Calculated properties

NiZnGa4 intermetallic (C2/m, #12) by PET-OMat-S (machine-learned potential) → isotropic shear modulus μ (Hill approximation) 24.16 GPa, VRH-averaged elastic modulus E 65.06 GPa, ν (Hill average) 0.347, longitudinal acoustic velocity (polycrystalline average) 3.968 km s⁻¹, speed of sound (shear waves, polycrystal) 1.923 km s⁻¹, elastic Debye temperature θ_D 249.9 K
ordered MgGe0.5Si0.5O3 (R3, #146), In dopant on a Si site, 1 out of 4 by SevenNet-0 (machine-learned potential) → substitutional energy 5.20 eV
Sc5Si3 (P63/mcm), neutral Si vacancy, 32-atom cell by GGA-PBEsol → average outward displacement of the defect's nearest neighbors 0.023 Å, largest atomic shift in the host crystal 0.118 Å
Sn2PbSeTe2(11-20) surface (P3m1, #156), film 6.6 angstroms in thickness by GGA-PBE → ionization potential 4.24 eV
KSbSe2 (P2/c), Br substituting for Se (site 2 of 2), 1 in 16 by GGA-PBE (remark: doubtful) → substitutional energy -0.30 eV
CsRbCaZnBr6 (F-43m, #216) by GGA-PBE → bulk modulus B 23 GPa
SiSn (R-3m), (0001) surface, 13.7 Å film, hydrogen-capped by LDA → nucleus-to-nucleus film thickness excluding hydrogen atoms 10.83 Å, minimum interatomic distance excluding H atoms 2.331 Å
ordered In0.25Ga0.75Te0.5Se0.5 (P3m1, #156), Sn dopant on an In site, with 25% tin by r2SCAN+D3(BJ) → cell length a 3.998 Å, unit-cell edge length c 16.65 Å, average distance from the impurity site to the 4 nearest atoms 2.713 Å, volume change per atom 0.582 %
SnGe2Si3N8 (Pm), Sb substituting for Ge (site 1 of 2), 1 in 4 by GGA-PBEsol (remark: doubtful) → substitutional energy 3.49 eV
LiPtF6 (lithium platinum fluoride) (R-3, #148), Ge dopant on a Pt site, 1 out of 4 by GGA-PBEsol → substitutional energy -3.87 eV
ordered Ta0.5Nb0.5SSe (C2/m, #12), ultrathin sheet, N = 2 layers by PBE+D3(BJ) → cleavage energy 0.55 J/m²
Ga2NP(11-20) surface (P3m1, #156), film 7.0 angstroms in thickness by PBE+D3(BJ) (remark: doubtful: it includes the strain energy of another functional's geometry) → surface formation energy 0.76 J/m²
CdCl2 (cadmium chloride) (R-3m, #166) by LDA (remark: doubtful: it includes the strain energy of another functional's geometry) → E_form -1.25 eV per atom; vs observed: formation enthalpy = -389 kJ/mol (298 K)
wurtzite InP (P63mc), (11-20) surface, 8.4 Å film by vdW-DF-cx → ionization potential 5.36 eV; vs observed: InP (F-43m): ionisation energy = 5.85 eV
WN (tungsten mononitride) (P6_3/mmc, #194) by RPBE → N(E) within ~0.4 eV of E_F 0.339 states/eV per atom
rock-salt scandium nitride by GGA-PBEsol → bulk modulus B 207 GPa; vs observed: bulk modulus = 221 GPa (powder, synchrotron XRD in a diamond anvil cell to 53.9 GPa)